Cs₂K₃NaH₄F₂ (C2), (001) biaxial strain, ε = +1.5% / hybrid DFT (HSE06) / calculated bandgap: 4.17 eV
2H-silicon carbide (P6₃mc), (112̄0) biaxial strain, ε = +0.75% / DFT-PBEsol / strain-induced change in total energy: 1.664 meV atom⁻¹ / avg. in-plane stress (+ = tension): 4.071 GPa
BaCaTe₂ (R3m), keeping the BaSrTe₂ lattice / rSCAN / calculated bandgap: 2.02 eV
Cd2MgZn3S6 (P1) / DFT (r2SCAN) / cell volume per atom: 21.9 Å3/atom
InGeSb₂ (R3̄m) / hybrid DFT (HSE06) / cell volume per atom: 25.9 Å3/atom
pyrite-type ruthenium disulfide, P = 6 GPa / PET-OMAD-S (machine-learned potential) / G_VRH: 128.2 GPa / VRH Young's modulus: 319.6 GPa / elastic constant C11: 453.3 GPa / elastic constant C12: 88.65 GPa / elastic constant C44: 101.0 GPa / ν (Hill average): 0.247
Fr₂Cs₃NaH₆ (Cm) / DFT-PBEsol / wavenumber of the lowest-lying optical phonon at the Brillouin zone centre (negative if imaginary): -105.3 cm^-1 / mean electronic dielectric constant ε_∞: 3.621 / long-wavelength index of refraction (isotropic average): 1.903
MgHgSn₂P₄ (I4̄), ε_[001] = -0.8%, uniaxial / hybrid DFT (HSE06) / mean ε_trans: 0.289 %
Al₄NP₂As (Pm) / GFN1-xTB (tight binding) / cell volume per atom: 19.0 Å3/atom
Cr2Ta2C3 (C2/m), +2% biaxial strain in the (010) plane / hybrid DFT (HSE06) / cell volume per atom: 11.0 Å3/atom
CsMgAgSe₂ (Cmme) / r2SCAN+D3(BJ) (remark: without LO-TO splitting) / highest phonon wavenumber at q = 0 (without LO–TO splitting): 351 cm^-1
FrLuS₂ (P6₃/mmc) / r2SCAN+D3(BJ) / orientationally averaged effective hole mass (harmonic average): 0.656 m_0
MgSeO₄ (magnesium selenate) (I4̄) / HSE06+BSE / E_b^exc of the direct-exciton ground state: 3.024 eV / optical gap (lowest bright exciton): 4.590 eV / BSE refractive index at 589 nm: 1.539
WC-type zirconium monosulfide (P6̄m2), (101̄0) biaxial strain, ε = +2% / DFT (r2SCAN) (remark: without LO-TO splitting) / highest phonon wavenumber at q = 0 (without LO–TO splitting): 310 cm^-1
YGa₃N₄ (R3m) / DFT (LDA) / cell volume per atom: 12.6 Å3/atom
NbAu₂ (P6/mmm), P = 8 GPa / DFT (r2SCAN) / calculated bandgap: 0.00 eV
KAg₂CuO₂ (I4/mmm), keeping the KNa₂CuO₂ lattice / LAK / density of states within about 0.2 eV of the Fermi energy: 0.058 states/eV per atom
HfTiMo₂N₄ (P2/m) / DFT-PBEsol / ρ: 9.682 g/cm3 / average nearest-neighbor distance: 2.158 Å / cell parameter a: 4.963 Å / cell parameter along the b axis: 2.904 Å / length of lattice vector c: 5.644 Å / lattice angle β of the conventional cell: 90.05 °
wurtzite CdTe (P63mc), +0.5% uniaxial strain along [0001] / DFT (r2SCAN) / cell volume per atom: 35.4 Å3/atom [measured: unstrained CdTe (F-43m): volume = 34.01 Å³/atom (diffraction)]
Sb₃GaP₄ (P3m1) / DFT-PBEsol / cell volume per atom: 29.0 Å3/atom
CuCN (copper(I) cyanide) (R3m) / HSE06+D3 / calculated minimum vertical band gap: 4.412 eV
CdAt₂ (I4̄2d) / DSH / calculated bandgap: 3.05 eV
RbICl2 (P63/mmc) / DFT (LDA) / calculated bandgap: 2.04 eV
RuPd₂NiGe₂ (P4̄m2), ε_[001] = +1%, uniaxial / hybrid DFT (HSE06) / calculated bandgap: 0.00 eV
HgZn₂SeTe₂ (P3m1) / Stillinger-Weber (force field) / elastic constant C44: 20.87 GPa / ν (Hill average): 0.338 / longitudinal sound speed in the polycrystalline material: 3.534 km s⁻¹ / v_t (polycrystal): 1.750 km s⁻¹ / θ_D^el: 192.8 K
ZrVSb (I4/mmm) / SevenNet-l3i5 (machine-learned potential) / cell volume per atom: 19.5 Å3/atom
CsLi₂SbBr₆ (R3̄) / DFT-PBEsol / B_0: 13 GPa
Mg₄Bi₆O₁₃ (Amm2) / DFT (LDA) / electron effective mass m*: 0.61 m_0
P2Se3 (P-3m1), on the lattice of As2Se3 / HSE06+D3(BJ) / calculated bandgap: 0.43 eV
beta-cobalt aluminide, under +2.4% shear between [110] and [001] / DFT (LDA) / wavenumber of the lowest-lying optical phonon at the Brillouin zone centre (negative if imaginary): 333.8 cm^-1
TiTaCN (R3̄m) / DFT-PBEsol / elastic constant C33: 525.9 GPa / elastic constant C44: 215.2 GPa / ν (Hill average): 0.230 / longitudinal sound speed in the polycrystalline material: 7.421 km s⁻¹ / v_t (polycrystal): 4.394 km s⁻¹ / θ_D^el: 667.7 K
InGaN₂ (P4̄m2), (100) biaxial strain, ε = +1% / mBJ / calculated minimum vertical band gap: 1.272 eV [measured: In0.5Ga0.5N (alloy, wurtzite, P63mc): band gap = 1.75 eV (film, 295 K, optical absorption)]